Simulation summary

According to DFT-PBEsol, ε-Cu3Sn (space group Pmmn) has a formation enthalpy of -0.01 eV atom⁻¹. Experiment gives it a formation enthalpy of -32.8 kJ/mol (orthorhombic Cu3Ti type).

At the DFT-r2SCAN level, AlAu₆Mg₈ (space group No. 148) shows a formation enthalpy of -0.54 eV atom⁻¹.

According to DFT-r2SCAN, CoOs₃Ti₈ (space group No. 123) has a formation enthalpy of -0.45 eV atom⁻¹.

According to r2SCAN+rVV10, Y2Ni12Ge7 (space group P-6) (no spin) has a formation enthalpy of -0.49 eV atom⁻¹.

At the DFT-HSE06 level, Ba(IO₃)₂ (barium iodate) (space group No. 15) shows a formation enthalpy of -1.00 eV atom⁻¹. In experiments on Ba(IO3)2 (C2/c), the formation enthalpy is -1027 kJ/mol, or -1.183 eV/atom (compiled standard thermochemical table).

At the DFT-r2SCAN level, CN₆O₂Rb (space group No. 2) shows a formation enthalpy of 0.00 eV atom⁻¹.

At the r2SCAN+rVV10 level, Ga₂GeI₈ (space group No. 12) shows a formation enthalpy of -0.47 eV atom⁻¹.

At the r2SCAN+rVV10 level, Ga₂GeO₅ (space group No. 2) shows a formation enthalpy of -2.04 eV atom⁻¹.

According to DFT-r2SCAN, CaGaSm (space group No. 62) has a formation enthalpy of -0.51 eV atom⁻¹.

According to DFT-r2SCAN, CdGeRb (space group No. 14) has a formation enthalpy of -0.08 eV atom⁻¹.

At the DFT-PBEsol level, S₇Sc₅ (space group No. 12) shows a formation enthalpy of -1.98 eV atom⁻¹.

According to r2SCAN+rVV10, Rb₂Se₂ (space group No. 189) has a formation enthalpy of -1.10 eV atom⁻¹.

According to DFT-r2SCAN, Ge3Te4 (space group R-3m) has a formation enthalpy of -0.01 eV atom⁻¹.

At the r2SCAN+rVV10 level, ordered Mg₀.₂Hg₀.₈Te (space group No. 119) shows a formation enthalpy of -0.33 eV atom⁻¹.

According to r2SCAN+rVV10, F₈Tl₂Zn₃ (space group No. 166) has a formation enthalpy of -2.37 eV atom⁻¹.

According to DFT-r2SCAN, GaOTi₂ (space group No. 194) has a formation enthalpy of -1.59 eV atom⁻¹.

According to r2SCAN+rVV10, layered perovskite dipotassium tetrafluorozincate has a formation enthalpy of -2.92 eV atom⁻¹.

At the DFT-r2SCAN level, Sr2Cu(PO4)2 (space group C2/m) shows a formation enthalpy of -2.69 eV atom⁻¹.

According to r2SCAN+rVV10, Ag₂Al₂S₃Te (space group No. 5) has a formation enthalpy of -0.75 eV atom⁻¹.

At the r2SCAN+U level, Li₂Ni₃O₁₀Si₃ (space group No. 15) shows a formation enthalpy of -2.36 eV atom⁻¹.

At the r2SCAN+rVV10 level, Bi₅Cd₂In (space group No. 12) shows a formation enthalpy of 0.10 eV atom⁻¹.

At the DFT-r2SCAN level, GeNbTh (space group No. 139) shows a formation enthalpy of -0.60 eV atom⁻¹.

At the r2SCAN+rVV10 level, CuCrP₂S₆ (copper chromium thiophosphate) (space group No. 14) shows a formation enthalpy of -0.51 eV atom⁻¹.

According to r2SCAN+U+rVV10, CuF₆Na₃ (space group No. 148) has a formation enthalpy of -2.50 eV atom⁻¹.